First-principles data

PBEsol predicts that the (110) surface of B2 IrAl (Pm-3m) (16.9 Å film) has a work function of 5.09 eV.
HSE06@PBE predicts that a slab model of the (110) surface of GaSb (ca. 9 Å thick) has an ionization energy of 4.76 eV.
HSE06 predicts that the Cd₂PCl(112̄0) surface (P3m1, trigonal) (4.3 Å thick film) has a calculated smallest direct gap of 3.204 eV.
PET-OMat-S (machine-learned potential) gives the neutral In self-interstitial in In₃P₂Sb (P2, monoclinic) (24-atom cell, μ_i = μ_i(pure element)) a defect formation energy of 2.00 eV.
PBE gives Au₃W₅ (Im3̄m, cubic) a density of states within about 0.4 eV of the Fermi level of 1.024 states/eV per atom and a highest zone-centre vibration of the computed cell of 186.0 cm⁻¹.
PBEsol predicts that Pt-site Co in fluorite-type Ga₂Pt (site fraction 1/8) (remark: doubtful) has a substitution energy of 1.19 eV.
r2SCAN predicts that As-site Si (4-fold site) in CuYAs₂ (P4/nmm, tetragonal) (site fraction 1/16) (remark: doubtful: it includes the strain energy of another functional's geometry) has a substitution energy of 1.33 eV.
PBEsol predicts that the AlRu₂Nb(110) surface (P4/mmm, tetragonal) (4.4 Å thick film) has a work function of 4.44 eV.
PBEsol predicts that the (11-20) surface of Zn2STe (R3m) (6.1 Å film) has an electron affinity of 3.79 eV.
r2SCAN gives the (110) surface of Ru2Pt (C2/m) (10.4 Å film) a work function of 4.62 eV.
MACE-MPA-0 (machine-learned potential) predicts that Zr₄H₇O (P4̄3m, cubic) has a bulk modulus of 152 GPa.
PBEsol predicts that the FeSb₂(001) surface (Pnnm, orthorhombic) (8.3 Å thick film) has a net moment of 0.53 μB/atom.
PBE gives the (010) surface of Pt2NiCd (C2/m) (5.5 Å film) a density of states within about 0.2 eV of the Fermi level of 1.706 states/eV per atom.
optB88-vdW gives the wurtzite CdSe(101̄0) surface (7.5 Å thick film) an ionization energy of 5.86 eV. As measured, CdSe (P63mc) has an ionisation energy of 6.62 eV (photoemission).
SCAN gives the zinc-blende BeS(110) surface (F4̄3m, cubic) (20.7 Å thick film) (remark: doubtful: it includes the strain energy of another functional's geometry) a surface energy of 0.74 J/m2.
MACE-MPA-0 (machine-learned potential) gives a neutral Ga-on-Al antisite in Cu2AlGaO4 (P-3m1) (32-atom cell, from the pure elements) a defect formation energy of 3.02 eV.
PBE gives a neutral vanadium vacancy (11-fold site) in V₃TiO₈ (Cm, monoclinic) (36-atom cell, μ_i = μ_i(pure element)) a defect formation energy of 4.72 eV.
PET-MAD-S 1.6 (machine-learned potential) gives CuPt-type In₀.₅Al₀.₅P a highest zone-centre vibration of the computed cell of 413.4 cm⁻¹.
LDA gives a slab model of the (110) surface of MgO (around 7 angstroms thick, outermost magnesium swapped out for nickel) a density of states within about 0.2 eV of the Fermi level of 0.676 states/eV per atom, a spin polarisation near the Fermi level of -76.66 % and a largest spin moment on one atom of 1.424 μB.
r2SCAN gives Pb substituting for In (site 2 of 4) in In4Ga3AlN8 (Cm) (1 in 8) a calculated widest gap near the Fermi level of 0.509 eV and a calculated gap between filled and empty levels of 0.000 eV.
LDA gives Al₄In₆As₈SbP (P1, triclinic) (remark: doubtful: it includes the strain energy of another functional's geometry) an energy of mixing from In3Al2As4Sb and In3Al2As4P in the Cm structure of 1.417 meV/atom.
vdW-DF-cx predicts that a neutral B interstitial in VMo3N4 (P-3m1) (32-atom cell, from the pure elements) (remark: doubtful: it includes the strain energy of another functional's geometry) has a defect formation energy of 4.03 eV.
r2SCAN predicts that CdSO4 (Cmcm) (remark: doubtful) has a hole mass (harmonic mean over directions) of 3.358 m_e.
PBEsol gives Al-site Sn (10-fold site) in Al₄CuRu (R3̄m, rhombohedral) (site fraction 1/16) a lattice constant a of 4.065 Å, a lattice constant c of 20.65 Å, a mean distance from the doped site to its 10 nearest neighbours of 2.805 Å and a change in volume per atom of 1.079 %.